Computed values

DFT-PBE predicts that HfZr2N3(10-10) [P-3m1] (11.1 Å film) has a work function φ of 3.79 eV. DFT-PBE predicts that the (001) surface of PdP2 [C2/c] (9.9 Å film) has a work function φ of 5.04 eV. r²SCAN+rVV10 predicts that an atomically thin sheet of HfSnS2Se2 [P2/m] (3 layers) has a work function φ of 6.33 eV. DFT (LDA) predicts that a (001)-oriented film of CoAl5 (about 13 Å thick ({111} on the underlying cubic axes), with In for the outermost Al) has a work function φ of 4.26 eV. DFT-PBE predicts that CoWP(001) [Pnma] (6.7 Å film) has a work function φ of 4.28 eV. DFT-PBE gives C54 titanium disilicide(100) [Fddd] (7.2 Å film) a work function φ of 3.88 eV. When TiSi2 (Fddd) is measured, the work function is 3.95 eV. DFT-r2SCAN gives the (010) surface of TiNbB2 [Amm2] (4.9 Å film) a work function φ of 3.95 eV. rev-vdW-DF2 predicts that MgAg2Al(110) [Fm-3m] (9.2 Å film) has a work function φ of 4.53 eV. DFT-PBEsol gives neutral V_Ge in a sheet of GeSSe (under -1% of biaxial strain in its plane, 36-atom cell) (remark: doubtful) a work function φ of 5.31 eV. DFT-r2SCAN gives the (11-20) surface of Zr2CN [R-3m] (9.8 Å film) a work function φ of 2.96 eV. DFT-r2SCAN predicts that YTaGa6(100) [I4mm] (6.0 Å film) has a work function φ of 4.23 eV. DFT-PBEsol gives FePdSi4(11-20) [R-3m] (5.6 Å film) a work function φ of 4.87 eV. DFT-PBE predicts that an atomically thin sheet of graphite (carbon) [P6_3/mmc] (2 layers) (remark: doubtful) has a work function φ of 4.28 eV. Experiment gives C (graphene, P63/mmc) a work function of 4.34 eV (monolayer, film). PBEsol+D3 gives trigonal tellurium(0001) (10.0 Å film) a work function φ of 4.33 eV. Experimentally, Te (hexagonal, P3121) has a work function of 4.95 eV. DFT-PBEsol predicts that the (10-10) surface of ZrTa2C3 [P-3m1] (5.5 Å film) has a work function φ of 4.56 eV. DFT (LDA) gives Os2P2NCl(010) [Pc] (11.2 Å film) a work function φ of 5.40 eV.